1. RuIr (R-3m): WC density of states within about 0.2 eV of the Fermi level 0.888 states/eV per atom, mean Fermi velocity 7.202 10⁵ m/s
2. B20 CoSi, at 8 GPa: DFT (PBE) volume 10.5 Å³/atom
3. tantalum carbide (TaC) (P3m1), at 4.5 GPa: DFT (PBE) lattice constant a 3.451 Å, density 11.61 g/cm³, mean distance to the nearest neighbour 2.070 Å, mean distance from the Ta site to its 4 nearest neighbours 2.079 Å; vs experimental value: TaC (NaCl type, Fm-3m) at ambient pressure: density 14.53 g/cm³ (theoretical (from lattice))
4. intermetallic CuAl (P-6m2): PET-OMat-S (machine-learned potential) volume 13.5 Å³/atom; vs experimental value: CuAl (C2/m): volume 14.03 Å³/atom (diffraction)
5. PbFCl-type LaOCl, +4.5% biaxial strain in the (100) plane: DFT (PBE) (remark: doubtful) hole mass (harmonic mean over directions) 1.093 m_e
6. zinc oxide (ZnO): PBE+U volume 12.4 Å³/atom; vs experimental value: volume 11.90 Å³/atom (298 K, diffraction)
7. Sn2S3Se (Imm2): DFT (r2SCAN) calculated smallest direct gap 0.954 eV
8. Sb2Ge3O9, sheet, +1.5% uniaxial strain in its plane, at right angles to a shortest lattice vector: SevenNet-l3i5 (machine-learned potential) energy relative to the unstrained cell 0.404 meV/atom, uniaxial stress, positive in tension 0.265 N/m
9. AlB2-type CrB<sub>2</sub>: RPBE density of states within about 0.2 eV of the Fermi level 0.643 states/eV per atom, mean Fermi velocity 3.064 10⁵ m/s, spin polarisation near the Fermi level 52.69 %, largest spin moment on one atom 1.723 μB; vs experimental value: ordered moment 0.5 μB (for Cr, in a cycloidal order, by neutron scattering, on a very thin sample)
10. Cs2HfI6 (Fm-3m): RPBE (remark: doubtful) mean electron effective mass 1.29 m_e
11. NbWS4 (Cm), -1.2% biaxial strain in the (100) plane: GFN1-xTB (tight binding) density of states within about 0.2 eV of the Fermi level 0.671 states/eV per atom, energy relative to the unstrained cell 2.659 meV/atom, mean in-plane stress, positive in tension -2.407 GPa
12. niobium tungsten molybdenum selenide (NbWMo<sub>2</sub>Se<sub>8</sub>) (Imm2): optB88-vdW volume 21.7 Å³/atom
13. HfSiO<sub>4</sub> (Ima2), +1% uniaxial strain along [100]: RPBE calculated band gap 4.53 eV; vs experimental value: unstrained HfSiO4 (amorphous): band gap 6.0 eV
14. ordered Zr<sub>0.75</sub>Ti<sub>0.25</sub>N (R-3m): DFT (PBEsol) formation energy -1.93 eV/atom
15. In<sub>4</sub>P<sub>2</sub>AsSb (Pmm2): GFN1-xTB (tight binding) (remark: without LO-TO splitting) highest zone-center phonon frequency 332 cm-1
16. Ga4TeSeS2 (P3m1): MACE-MPA-0+D3(BJ) (machine-learned potential) shear modulus (Hill average) 19.83 GPa, Young's modulus (Hill average) 49.58 GPa, elastic constant C11 73.40 GPa, elastic constant C12 22.34 GPa, elastic constant C13 13.77 GPa, elastic constant C33 55.81 GPa
17. intermetallic VAl<sub>5</sub> (R-3c): DFT (r2SCAN) (remark: doubtful: it includes the strain energy of another functional's geometry) formation energy -0.19 eV/atom
18. CoPd3Si8 (Cmmm): DFT (PBEsol) (remark: doubtful: it includes the strain energy of another functional's geometry) formation energy -0.35 eV/atom
19. ZnTe (F-43m), +0.75% biaxial strain in the (001) plane: HSE06@PBE calculated band gap 2.12 eV; vs experimental value: unstrained ZnTe (F-43m): band gap 2.39 eV (2 K)
20. alpha-LiAlO<sub>2</sub> (R-3m), +0.75% biaxial strain in the (0001) plane: GW (G0W0 from PBE) calculated smallest direct gap 9.185 eV
21. tantalum niobium vanadium oxide (TaNbV<sub>2</sub>O<sub>10</sub>) (Pm), -1% uniaxial strain along [010]: revPBE hole mass (harmonic mean over directions) 2.692 m_e
22. Fe<sub>2</sub>GeS<sub>2</sub>Se (Pc), -2.4% uniaxial strain along [001]: DFT (PBEsol) lattice constant a 5.690 Å, lattice constant b 5.644 Å, lattice constant c 5.574 Å, density 6.531 g/cm³, mean distance to the nearest neighbour 2.204 Å, shortest distance from S to its first shell of neighbours 2.115 Å
23. bismuth sulfide (Bi<sub>2</sub>S<sub>3</sub>), sheet: DFT (PBE) lattice constant a 4.052 Å, mean distance to the nearest neighbour 2.797 Å, height between the outermost atoms 6.638 Å
24. LiCoF4 (P21/c), spins alternating (001) planes: PBE+U calculated smallest direct gap 2.414 eV